DFT results

Task: estimate the DFT-r2SCAN result for Sn2Ta2O7 [Fd-3m].
Answer: calculated E_gap 1.65 eV

Measurements on Cs3VO(CO3)(O2)2 (Cm) find a volume of 18.91 Å³/atom (296 K, diffraction).
Task: estimate the DFT-r2SCAN result for Cs₃VO(CO₃)(O₂)₂ [Cm, no. 8].
Answer: V/N 19.0 Å³/atom

Task: estimate the DD-r2SCANH with spin-orbit coupling result for barium strontium titanium oxide (BaSrTiO₄) [I4mm, no. 107].
Answer: calculated E_gap 4.13 eV

Task: estimate the r2SCAN+rVV10 with independent particles and HSE06's gap, at long wavelengths result for actinium chloride (AcCl₃) [P6₃/m, no. 176] (gap: HSE06, wavelength: 589, thickness: 500).
Answer: independent-particle refractive index in the long-wavelength limit 1.83 and zero-frequency birefringence at the independent-particle level 0.028

Task: estimate the PBEsol, at 300 K with vibrations result for Ho₂SbTe [P-6m2, no. 187].
Answer: PBEsol volume at 300 K including vibrational effects 28.88 Å³/atom

Q: What does DFT-r2SCAN give for barium zinc phosphide (BaZn₂P₂) [P-3m1, no. 164]?
A: The mass density is 4.96 g/cm3, the ΔE vs. competing phases is 43 meV atom⁻¹ and the cohesive energy is 3.15 eV atom⁻¹.

Task: estimate the r2SCAN+rVV10 result for gold scandium sulfide (AuScS₂) [R-3m, no. 166].
Answer: V/N 22.4 Å³/atom

Q: What does DFT-r2SCAN give for holmium copper sulfide (HoCuS₂) [Pnma, no. 62]?
A: The mass density is 5.96 g/cm3 and the ΔE vs. competing phases is -10 meV atom⁻¹.